Simulation summary

We ran PET-OMat-S (machine-learned potential) on Ba2Pd6SiAs (R-3m, No. 166) and found that its heat of formation is -0.68 eV per atom.
When Zn5OTe4 (I-4, No. 82) is calculated with GW (G₀W₀@r²SCAN), the computed band-gap energy is 1.62 eV.
We ran HSE06 on TaTi3V6W2 (R-3m) (R-3m order with 50% unlike pairs) (remark: doubtful: it includes the strain energy of another functional's geometry) and found that its heat of formation is 0.00 eV per atom.
In the lab, Cr2N (P-31m) shows a volume of 9.97 Å³/atom (diffraction). When β-Cr2N is calculated with MS-B86bl, the cell volume per atom is 9.6 A^3/atom.
When InGaAl2P4 (R3m, No. 160) is calculated with rSCAN, the CBM effective mass is 0.36 mₑ.
We ran WC on Cs2AuBi (Cmcm, No. 63) and found that its cell volume per atom is 41.1 A^3/atom.
When PdSi2 (C2/m, No. 12) is calculated with LDA (remark: doubtful: it includes the strain energy of another functional's geometry), the heat of formation is -0.24 eV per atom.
When CdMgS2 (I-42d, No. 122) is calculated with HSE06, the mass density is 3.472 g/cm^3, the mean NN distance is 2.474 Å, the a-axis lattice constant is 5.766 Å, the length of lattice vector c is 11.56 Å and the mean Cd-site bond distance (CN = 4) is 2.551 Å.
When BaSbAs (P2_1/m, No. 11) is calculated with TM (remark: doubtful), the density of electronic states g(E) within roughly 0.2 eV on either side of the Fermi level is 0.317 states/eV per atom.
When MnCrP2 (P6_3/mmc, No. 194) is calculated with r²SCAN-L (remark: doubtful), the cell volume per atom is 12.6 A^3/atom.
When PbTi2SnO6 (Fm-3m, No. 225) (at 8 GPa) is calculated with SG4, the cell volume per atom is 11.5 A^3/atom.
We ran B3LYP on MgCdHg2Te4 (Pmm2, No. 25) and found that its computed band-gap energy is 1.27 eV.
We ran vdW-DF3-opt1 on Y3NiZn2Al3 (P-62m) (+2% uniaxial strain along [0001]) (remark: doubtful) and found that its strain-induced change in total energy is 0.507 meV per atom.
We ran TASK on NaC9H7O7 (P-1, No. 2) (uniaxially strained by -1.5% along [001]) (remark: doubtful) and found that its harmonic average of the effective mass of holes over crystal directions is 3.076 mₑ.
When AgAlTiO4 (I-4) is calculated with r2SCAN, the cell volume per atom is 15.1 A^3/atom.
We ran BEEF-vdW on NiCu6Al7 (P2/m, No. 10) (remark: doubtful) and found that its density of electronic states g(E) within roughly 0.4 eV on either side of the Fermi level is 0.252 states/eV per atom.